1. MgCdSSe (space group P3m1), -2.4% biaxial strain in the (10-10) plane: GGA-PBE low-frequency dielectric constant 8.5
2. CoFe4Ni2Pt (space group P4/mmm, #123): GGA-PBEsol formation energy per atom -0.07 eV/atom
3. MnNV (space group I-4m2, #119): MACE-MPA-0 (machine-learned potential) wavenumber of the lowest-lying optical phonon at the Brillouin zone centre (negative if imaginary) 118.1 cm^-1
4. TiO2 (space group Fm-3m), on the lattice of ZrO2: GGA-PBEsol (remark: without LO-TO splitting) maximum zone-center phonon frequency (no LO-TO splitting) 436 cm^-1 [measured: unstrained TiO2 (rutile, P42/mnm): highest zone-centre phonon 826 cm⁻¹ (B2g, highest Raman-active mode)]
5. O9Sr3Ti2Zr (space group P4/mmm, #123): revPBE calculated band gap 1.79 eV
6. AsGa2P (space group P3m1, #156), +3% biaxial strain parallel to (0001): LDA calculated direct band gap 0.372 eV [measured: GaP0.5As0.5 (alloy, F-43m): smallest direct gap 2.04 eV (polycrystal, 1e+17 carriers per cm³, 300 K, electroreflectance)]
7. Al3Cr (space group Pm-3m, #221): GGA-PBE D_calc 3.717 g/cm^3, mean nearest-neighbor separation 2.759 angstrom, lattice parameter a 3.902 angstrom, ⟨dNN⟩ (Al site, 12-fold coordination) 2.759 angstrom
8. Ba2O6SbTa (space group Fm-3m, #225): MACE-MPA-0 (machine-learned potential) bulk modulus B 133 GPa
9. CdZn4SSe4 (space group Imm2): PET-OMat-S (machine-learned potential) average volume per atom 24.1 Å3/atom
10. InAl3NAs3 (space group Cm), +2% biaxial strain in the (001) plane: GGA-PBEsol longest As–X distance (X = first-shell neighbor) 2.674 angstrom, strain component in the direction normal to (001) -2.401 %
11. B2 CoFe (space group Pm-3m, #221), -3.6% biaxial strain parallel to (001): MEAM (force field) strain energy 11.21 meV/atom, mean in-plane normal stress in the tension-positive convention -3.496 GPa
12. SiC (space group P3m1), +3% uniaxial strain along [0001]: GGA-PBEsol average volume per atom 10.6 Å3/atom [measured: unstrained SiC (R3m): volume 10.36 Å³/atom (diffraction)]
13. Br6CdNi2, 2D form, in-plane uniaxial ε = +2%, ⊥ shortest lattice translation: HSE EA 3.91 eV
14. CPbSSi, 2D form: rev-vdW-DF2 (remark: doubtful) valence band maximum below the vacuum level 4.92 eV
15. Ge2HfN8Si3 (space group Pm, #6), +0.8% biaxial strain parallel to (100): GGA-PBEsol longest Hf–X distance (X = first-shell neighbor) 2.037 angstrom, strain component in the direction normal to (100) -0.599 %
16. half-Heusler LuNiSb (space group F-43m, #216), under biaxial strain of +3.6% in the (111) plane, other dimensions fixed: GGA-PBE (remark: doubtful: the gap is so narrow that the bands may be crossed or inverted) calculated direct band gap 0.925 eV
17. CsFeS2 (space group Immm), -1.5% biaxial strain in the (001) plane: GGA-PBEsol net spin moment 0.00 μ_B/atom
18. fcc Ir (space group Fm-3m): GFN1-xTB (tight binding) GH 109.6 GPa, Young's modulus (Voigt–Reuss–Hill average) 280.6 GPa, C11 351.2 GPa, C12 143.5 GPa, C44 113.6 GPa, νH 0.280 [measured: shear modulus 209 GPa (polycrystal, 298 K), Young's modulus 520 GPa (291 K), C11 580 GPa (single crystal, 300 K), C12 242 GPa (fcc, 298 K), C44 270 GPa (0 K), Poisson's ratio 0.26]
19. CuGeS5Sb2 (space group P3m1, #156), under biaxial strain of +1% in the (0001) plane, other dimensions fixed: r²SCAN density of states within about 0.2 eV of the Fermi energy 0.471 states/eV per atom
20. BP2Sc (space group Amm2, #38): SevenNet-0 (machine-learned potential) (remark: without LO-TO splitting) maximum zone-center phonon frequency (no LO-TO splitting) 832 cm^-1
21. VW (space group I4_1/amd, #141): GGA-PBEsol average volume per atom 14.4 Å3/atom
22. AsMg2O2Sc (space group I4/mmm, #139), P = 4 GPa: GGA-PBEsol average volume per atom 13.4 Å3/atom
23. ZnSnO2 (space group P4mm): r2SCAN+D3(BJ) (remark: doubtful: it includes the strain energy of another functional's geometry) formation energy per atom -1.24 eV/atom
24. Al3Cu (space group Pm-3m, #221): GGA-PBEsol isotropic aggregate VS 3.117 km s⁻¹, Debye temperature (elastic) 423.9 K
25. Mo2S3Se, 2D form, under an in-plane biaxial strain of +1%: GLLB-SC (remark: doubtful) hole eff. mass (directional harmonic avg.) 0.566 mₑ
26. PtSe2, sheet: GGA-PBEsol valence band maximum below the vacuum level 5.73 eV
27. GeSb2S4, sheet: r²SCAN (remark: doubtful) EA 4.88 eV
28. Cd2SnO4 (space group Pbam): GGA-PBEsol (remark: doubtful: it includes the strain energy of another functional's geometry) formation energy per atom -1.41 eV/atom
29. Ag3ClS (space group R3, #146): PET-MAD-S 1.6 (machine-learned potential) C44 8.22 GPa, νH 0.409, polycrystalline longitudinal sound velocity 2.953 km s⁻¹, isotropic aggregate VS 1.157 km s⁻¹, Debye temperature (elastic) 139.6 K
30. cubic BAs (space group F-43m): rev-vdW-DF2 bulk modulus B 134 GPa [measured: bulk modulus 142 GPa (cubic, single crystal)]
31. GeBi2Te4, sheet, +1% biaxial strain in its plane: r²SCAN EA 4.31 eV
32. SnSe, sheet, on the lattice of GeSe: HSE valence band maximum below the vacuum level 4.39 eV